Simulation summary

At the r²SCAN+rVV10 level, LiCuMgSiSe4 in I-4, No. 82 shows a crystal density of 4.09 g cm⁻³, a decomposition energy (negative if stable) of 22 meV per atom and an atomization energy per atom of 3.77 eV per atom.
According to G0W0 with spin-orbit coupling, K2Sr8Te9 in R-3m, No. 166 has a calculated band gap E_g of 3.12 eV.
According to DFT-r2SCAN, BaFe6Co6B6 in R-3m has a magnetic moment of 0.99 μB/atom.
At the DFT-r2SCAN level, a (20-1) slab of La6O8(O2) in C2/m, No. 12 shows a surface formation energy of 0.81 J m⁻².
According to an estimate of Ce³⁺'s light (PBEsol ΔSCF and a learned potential's force constants), Rb2Ba2Ca3H12 in R-3, No. 148 has a Ce(III) luminescence Stokes shift (est.) of 0.34 eV and an estimated PL linewidth of each Ce(III) doublet component at T = 300 K of 344 meV.
According to DFT-r2SCAN, Li2SrGe in Pmmn, No. 59 has a crystal density of 3.14 g cm⁻³, a decomposition energy (negative if stable) of -34 meV per atom, an atomization energy per atom of 2.70 eV per atom and a DOS(E_F) of 0.09 per eV per atom.
According to DFT-HSE06, Hf5W3O19 in P-1 has a calculated smallest direct gap of 3.64 eV.
At the G0W0 with spin-orbit coupling level, orthorhombic perovskite yttrium indate shows a calculated band gap E_g of 4.73 eV. Measurements on YInO3 (P63cm) find a band gap of 3.8 eV (powder, diffuse reflectance edge).
At the DFT-r2SCAN level, Sn2GeO6 in Pnnm, No. 58 shows a magnetic moment of 0.00 μB/atom.
According to DFT-r2SCAN, Yb4Al2Sb2Se3 in R-3m, No. 166 has an average volume per atom of 26.2 Å³/atom.
At the r²SCAN+rVV10 level, a (100) slab of BiCoS in P213, No. 198 (without spin polarization) shows a surface formation energy of 1.04 J m⁻².
At the DFT-HSE06 level, Si9P4S12 in P-43m, No. 215 (without spin polarization) shows a calculated band gap E_g of 3.96 eV.
At the r²SCAN+rVV10 level, AgBeGaTe3 in Cc shows a calculated band gap E_g of 1.35 eV.
According to DFT-r2SCAN, gadolinium orthothiophosphate in I41/acd, No. 142 (remark: the magnetic order is undecided) has a maximum local moment m_max of 6.99 μ_B, a volume magnetization μ_0M of 0.00 T and an energy of the lowest non-ferromagnetic order relative to the ferromagnetic state of -1 meV per magnetic atom.
At the r²SCAN+rVV10 level, Tm11Sb2Te20 in P2/m, No. 10 shows an enthalpy of formation of -1.35 eV per atom.
According to r²SCAN+rVV10, LiN3O4·2H2O in C2/c, No. 15 has an enthalpy of formation of -0.73 eV per atom.